Simulation summary

When RuAl (Pm-3m) is measured, the volume is 13.39 Å³/atom (diffraction). At the HSEsol level, B2 ruthenium monoaluminide shows a volume per atom of 12.9 Å^3/atom.

Measurements on CaPtO3 (Cmcm) find a volume of 11.40 Å³/atom (diffraction). According to revPBE+D3, CaPtO3 (space group Cmcm) has a volume per atom of 11.5 Å^3/atom.

Experimentally, ZnTe (F-43m) has a volume of 28.22 Å³/atom (diffraction). At the rVV10 level, cubic zinc telluride shows a volume per atom of 29.9 Å^3/atom.

When K2CuGa3Se6 (C2/c) is measured, the volume is 26.18 Å³/atom (293 K, diffraction). According to PBE0, K2CuGa3Se6 (space group C2/c) has a volume per atom of 26.7 Å^3/atom.

In experiments on Cs2AgVS4 (Fddd), the volume is 30.87 Å³/atom (diffraction). At the rev-vdW-DF2 level, Cs₂AgVS₄ (space group Fddd) shows a volume per atom of 30.3 Å^3/atom.

In the lab, PtSb2 (Pa-3) shows a volume of 22.28 Å³/atom (diffraction). At the SCAN level, geversite (platinum diantimonide) shows a volume per atom of 22.5 Å^3/atom.

At the r²SCANh level, cubic perovskite TlMnCl3 (space group Pm-3m) shows a volume per atom of 25.2 Å^3/atom.

In the lab, BaFeF4 (Cmc21) shows a volume of 15.33 Å³/atom (diffraction). According to PBE0, BaFeF4 (space group Cmc21) has a volume per atom of 15.5 Å^3/atom.

Experiment gives AgI (P63mc) a volume of 34.03 Å³/atom (diffraction). At the revTPSS level, beta-silver monoiodide (space group P6₃mc) shows a volume per atom of 35.3 Å^3/atom.

Experiment gives NiSi (Pnma) a volume of 12.15 Å³/atom (diffraction). At the r²SCANh level, MnP-type NiSi (space group Pnma) shows a volume per atom of 11.8 Å^3/atom.

Experimentally, V3Sn (Pm-3n) has a volume of 15.44 Å³/atom (diffraction). According to vdW-DF2, A15 V₃Sn (space group Pm3̄n) has a volume per atom of 16.1 Å^3/atom.

In the lab, BaMoO4 (I41/a) shows a volume of 16.67 Å³/atom (298 K, diffraction). According to r²SCAN+D3, scheelite-type BaMoO4 (space group I41/a) has a volume per atom of 16.6 Å^3/atom.

In the lab, InSb2Se4Br (C2/m) shows a volume of 27.35 Å³/atom (293 K, diffraction). According to r²SCANh, InSb2Se4Br (space group C2/m) has a volume per atom of 28.7 Å^3/atom.

At the PBE level, L12 FePd₃ (space group Pm3̄m) shows a volume per atom of 14.7 Å^3/atom.

Experiment gives K2O2 (Cmce) a volume of 19.10 Å³/atom (diffraction). According to r²SCAN+D3, dipotassium peroxide (K₂O₂) (space group Cmce) has a volume per atom of 18.4 Å^3/atom.

Experimentally, CrB (Cmcm) has a volume of 8.50 Å³/atom (diffraction). At the LAK level, orthorhombic chromium monoboride shows a volume per atom of 8.6 Å^3/atom.

As measured, Na2ZnSn2S6 (Fdd2) has a volume of 25.28 Å³/atom (293 K, diffraction). At the B3LYP level, Na2ZnSn2S6 (space group Fdd2) shows a volume per atom of 27.6 Å^3/atom.

Experiment gives Mo (Im-3m) a volume of 15.57 Å³/atom (diffraction). According to vdW-DF2, Mo (space group Im-3m) has a volume per atom of 16.8 Å^3/atom.

In experiments on MnSi (P213), the volume is 11.82 Å³/atom (diffraction). According to AM05, FeSi-type manganese silicide has a volume per atom of 11.1 Å^3/atom.

Experiment gives PbHfO3 (Pbam) a volume of 13.97 Å³/atom (diffraction). At the PBEsol level, antiferroelectric orthorhombic lead hafnium oxide shows a volume per atom of 13.9 Å^3/atom.

When Ca(OH)2 (P-3m1) is measured, the volume is 10.97 Å³/atom (298 K, diffraction). According to SCAN, Ca(OH)2 (space group P-3m1) has a volume per atom of 10.6 Å^3/atom.

As measured, Mn2SiO4 (Pnma) has a volume of 11.62 Å³/atom (diffraction). According to BEEF-vdW, dimanganese silicate (Mn₂SiO₄) (space group Pnma) has a volume per atom of 12.0 Å^3/atom.

As measured, CuAs2O4 (P42/mbc) has a volume of 14.69 Å³/atom (diffraction). According to r²SCAN+D4, trippkeite copper(II) metaarsenite has a volume per atom of 14.5 Å^3/atom.

According to PBE, Na6Si3OS8 (space group P21/c) has a volume per atom of 22.9 Å^3/atom.

As measured, ZnMn2O4 (I41/amd) has a volume of 10.80 Å³/atom (diffraction). According to r2SCAN, spinel zinc manganese oxide has a volume per atom of 10.8 Å^3/atom.

Measurements on Ga2O3 (C2/m) find a volume of 10.44 Å³/atom (273 K, diffraction). At the r²SCAN+rVV10 level, monoclinic gallium sesquioxide shows a volume per atom of 10.4 Å^3/atom.

As measured, Ba2SiO4 (Pnma) has a volume of 15.84 Å³/atom (diffraction). According to PBE+D3, orthorhombic dibarium silicate has a volume per atom of 15.9 Å^3/atom.

When GeS2 (P21/c) is measured, the volume is 25.78 Å³/atom (diffraction). At the HSE06 level, layered monoclinic germanium disulphide (remark: it relaxed far from the starting structure) shows a volume per atom of 31.2 Å^3/atom.

In experiments on MnF2 (P42/mnm), the volume is 13.11 Å³/atom (diffraction). According to B3LYP, rutile-type manganous fluoride has a volume per atom of 13.5 Å^3/atom.

Measurements on In (I4/mmm) find a volume of 25.49 Å³/atom (diffraction). According to r²SCAN, at 300 K with vibrations, In (space group I4/mmm) has a volume per atom of 27.2 Å^3/atom.

When MnTiO3 (R-3) is measured, the volume is 10.89 Å³/atom (diffraction). According to PBE+D3, ilmenite-type manganese metatitanate (remark: D3 may have made this false) has a volume per atom of 10.9 Å^3/atom.

In the lab, NiCO3 (R-3c) shows a volume of 8.98 Å³/atom (diffraction). According to PET-OMATPES (a learned potential that was trained on r²SCAN), at its own relaxed structure and not DFT's, NiCO3 (space group R-3c) has a volume per atom of 8.9 Å^3/atom.